Q: What does PBEsol give for the Hf4MoPd(110) surface in P4/mmm, tetragonal (11.7 Å thick film)?
A: The electronic DOS in a window of about ±0.2 eV centered on the Fermi energy is 1.163 states/eV per atom.

Q: What does r2SCAN+D3(BJ) give for S incorporated on the P sublattice (SP) (site 2 of 5) in In5AlP5Sb in P3m1, trigonal (sublattice concentration 1/15)?
A: The computed electronic gap between occupied and empty levels is 0.000 eV.

Task: estimate the r2SCAN+D3(BJ) result for paraelectric SbSI in Pnma, orthorhombic.
Answer: unit-cell parameter a 8.657 Å, lattice parameter b 4.084 Å and lattice parameter c 10.25 Å
In the lab, it shows a = 8.49, b = 4.16, c = 10.1 Å (diffraction, on the paper's own axes).

Q: What does PBEsol give for Fe4Ni5 in I4/mmm, tetragonal?
A: The electronic DOS in a window of about ±0.2 eV centered on the Fermi energy is 1.060 states/eV per atom, the spin polarisation of the electronic states near the Fermi level is -68.09 %, the shear modulus (VRH average) is 75.31 GPa, the Hill-averaged Young's modulus is 201.9 GPa, the C11 is 320.1 GPa and the C12 is 127.2 GPa.

Q: What does HISS give for the ordered Mg0.4Cd0.6Se0.4Te0.6(100) surface in Imm2, orthorhombic (6.7 Å thick film) (remark: doubtful: it includes the strain energy of another functional's geometry)?
A: The surface energy σ is 0.36 J/m^2.

Q: What does HSE06 give for the HfSnO4(010) surface in P2/c, monoclinic (11.5 Å thick film)?
A: The ⟨d_NN⟩ is 2.005 Å, the film thickness measured between the outermost atomic centers is 10.19 Å and the minimum atomic pair distance r_min is 1.961 Å.

Q: What does PBEsol give for the (101) surface of Pd3ZnIn2 in P4/mmm (9.0 Å film)?
A: The work function φ is 4.35 eV.

Task: estimate the PET-OMat-S (machine-learned potential) result for CaYRh4Sn2 in P-6m2, hexagonal.
Answer: C44 32.61 GPa, Voigt-Reuss-Hill Poisson ratio ν_VRH 0.308, polycrystalline P-wave velocity 4.051 km/s, transverse elastic wave velocity in the polycrystal 2.134 km/s and θ_D from elastic constants 260.9 K

Task: estimate the MACE-MPA-0 (machine-learned potential) result for a neutral Rh-on-Ru antisite in TaRu2Rh in P4/mmm (32-atom cell, from the pure elements).
Answer: formation enthalpy -0.59 eV

Task: estimate the HSE06 result for the (110) surface of LaZrPd2 in P4/mmm (7.1 Å film).
Answer: work function φ 2.99 eV

Task: estimate the SevenNet-0 (machine-learned potential) result for Mn4Fe3NiGe4 in Imm2, orthorhombic.
Answer: highest zone-center phonon frequency of the computed cell 265.7 cm-1 and alloy formation enthalpy from the P63/mmc parent compounds MnFeGe and MnNiGe -9.155 meV per atom

Q: What does HSE06 give for the La2GaTe(001) surface in Cmcm, orthorhombic (13.1 Å thick film)?
A: The work function φ is 2.72 eV.

Task: estimate the r2SCAN result for a neutral Te vacancy (site 1 of 3) in SnGe4S2Te3 in Cm (30-atom cell, from the pure elements).
Answer: formation enthalpy 1.92 eV

Task: estimate the WC result for the SrAuP(100) surface in I41md, tetragonal (10.7 Å thick film).
Answer: work function φ 3.30 eV

Q: What does HSE06 give for Fe2NiGa in I4/mmm, tetragonal?
A: The magnetization M is 1.55 Bohr magnetons per atom.
When Fe2NiGa (inverse Heusler, Hg2CuTi type, F-43m) is measured, the saturation moment per atom is 1.222 μB (SQUID magnetometry).

Task: estimate the PBEsol result for Pt incorporated on the Au sublattice (PtAu) in Mg4AuZn3 in R-3m, rhombohedral (sublattice concentration 1/4).
Answer: electronic DOS in a window of about ±0.4 eV centered on the Fermi energy 0.304 states/eV per atom

Task: estimate the r2SCAN result for a (001) film of MgCu4P2 (about 9 Å thick (on the ordered crystal's own axes), with Hg for the outermost Mg).
Answer: work function φ 4.74 eV

Q: What does PBEsol+SOC give for the SmTlSe2(11-20) surface in R-3m, rhombohedral (4.2 Å thick film)?
A: The magnetization M is 1.25 Bohr magnetons per atom.

Task: estimate the rev-vdW-DF2 result for neutral Ru on the Al site (RuAl) (site 2 of 2) in Ba2RuAlO6 in R-3m, rhombohedral (supercell size: 40 atoms) (remark: not the ground state; doubtful: the moment doesn't fit the electron count, so bands are partly filled on this k-mesh).
Answer: net spin magnetization integrated over the cell 7.226 μ_B and maximum spin magnetic moment on a single atom 1.644 μ_B

Task: estimate the r2SCAN result for Mn substituting for Fe in FeGa5 in I4/mcm (1 in 8).
Answer: electronic DOS in a window of about ±0.4 eV centered on the Fermi energy 0.390 states/eV per atom, spin polarisation of the electronic states near the Fermi level -35.12 %, net spin magnetization integrated over the cell 13.14 μ_B and maximum spin magnetic moment on a single atom 2.480 μ_B

Q: What does r2SCAN give for Ru incorporated on the Rh sublattice (RuRh) in LaRhIn2 in Cmcm, orthorhombic (sublattice concentration 1/8)?
A: The electronic DOS in a window of about ±0.4 eV centered on the Fermi energy is 0.421 states/eV per atom.

Q: What does PBEsol give for ordered Cd0.2Hg0.2Mg0.5Zn0.1Se in Pm, monoclinic?
A: The E_onset (α = 10 μm⁻¹) is 2.506 eV, the reflectivity R(λ = 589 nm) is 23.23 %, the refractive index n (λ = 589 nm) is 2.829, the refractive index n (λ = 193 nm) is 2.156 and the imaginary part of the refractive index at 193 nm is 1.698.

Task: estimate the HSE06 result for Pb incorporated on the Ga sublattice (PbGa) (site 3 of 6) in Ga6AlP3As4 in Cm, monoclinic (sublattice concentration 1/18) (remark: doubtful: it includes the strain energy of another functional's geometry).
Answer: substitutional energy 2.38 eV

Task: estimate the MS1 result for Ga incorporated on the Si sublattice (GaSi) (site 7 of 8) in ordered Si0.5Ge0.3125Sn0.1875 in Cm, monoclinic (sublattice concentration 1/16).
Answer: electronic DOS in a window of about ±0.4 eV centered on the Fermi energy 0.085 states/eV per atom